Calculated properties

Crystal	Space group	System	Method	Remark	Volume per atom [Å^3/atom]	expt.
CSiZr2	R-3m	under an applied pressure of 2 GPa	LAK	-	16	-
BiInO2Se	I4mm	-	SevenNet-l3i5 (machine-learned potential)	-	18	-
zinc-blende GaSb	F-43m	-	GGA-PBE	-	30	-
Ge2IrPt7Si6	Pm	-	GGA-PBE	-	16	-
LaLuO3	P3m1	-1% biaxial strain in the (0001) plane	GGA-PBEsol	-	14	-
erbium cobalt silicide (ErCo9Si2)	I41/amd	-	GGA-PBE	-	12	-
strontium calcium zirconium oxide (SrCaZr2O6)	P4/mmm	-	r²SCAN	-	14	-
Bi2BrClMg4	P2/m	-	GGA-PBE	doubtful: the cells may differ in a second way, such as a distortion that only some of them made, so their differences needn't come from the stated change	34	-
cesium hafnium cadmium bromide (Cs2HfCdBr6)	P-3m1	-	RPBE	-	38	-
TaZn2 intermetallic	Cmmm	-	MACE-MPA-0 (machine-learned potential)	-	16	-
Ir5CoAl6	Cmmm	-1% uniaxial strain along [100]	GGA-PBE	-	13	-
HgCdSe2	P3m1	-	PBE+D3(BJ)	-	29	-
AsBrNi2	P-6m2	under an applied pressure of 5 GPa	GGA-PBEsol	-	15	-
WTa	P21/m	-	EAM (force field)	-	17	-
scandium yttrium aluminum nitride (ScYAlN3)	P3m1	-	r²SCAN	-	14	-
Cd2SSe	P4/mmm	-	GGA-PBE	-	22	-
gallium scandium nitride (GaSc2N3)	I4/mmm	-	PET-MAD-S 1.6 (machine-learned potential)	-	11	-
WNi2Al	Fm-3m	at 4 GPa	PET-OMAD-S (machine-learned potential)	-	12	-
AsGaInP	Pm	-1.2% (100) biaxial strain	PET-MAD-S 1.6+D3(BJ) (machine-learned potential)	-	23	-
hafnium zirconium oxide (Hf3ZrO8)	P1	+1.5% (001) biaxial strain	GGA-PBE	-	12	-
barium rhenium hydride (Ba3ReH7)	P63/mmc	-	PET-OMat-S (machine-learned potential)	-	19	-
Hg4SSe3	P3m1	+2.4% biaxial strain in the (0001) plane	PET-OMAD-S (machine-learned potential)	-	29	-
γ′-Fe2NNi2	-	-2.4% (001) biaxial strain	MACE-MPA-0 (machine-learned potential)	-	10	-
GaInSSe	P3m1	-	PBE+D3(BJ)	-	25	-
Bi2Ga2InP	I-4m2	+1% uniaxial deformation along [100]	SevenNet-0 (machine-learned potential)	-	30	-
TaWGe2	R-3m	-	GGA-PBE	-	18	-
zirconium tungsten nitride (ZrWN2)	P-6	-	r²SCAN	-	12	-
hafnium zirconium titanium nitride (HfZrTi2N4)	Pmmm	-1.2% (100) biaxial strain	GGA-PBEsol	-	10	-
cobalt nickel silicide (CoNiSi2)	Pmc21	-	r²SCAN	-	12	-
LiScO2 (lithium scandate)	P-6m2	-	SCAN	-	11	-
Pr2O3 (praseodymium(III) oxide)	P-3m1	+0.5% uniaxial deformation along [0001]	SevenNet-0 (machine-learned potential)	-	16	unstrained Pr2O3 (P321): volume = 15.40 Å³/atom (diffraction)
strontium calcium ruthenium oxide (SrCaRu2O6)	I-42m	-2% uniaxial deformation along [100]	r²SCAN	-	12	-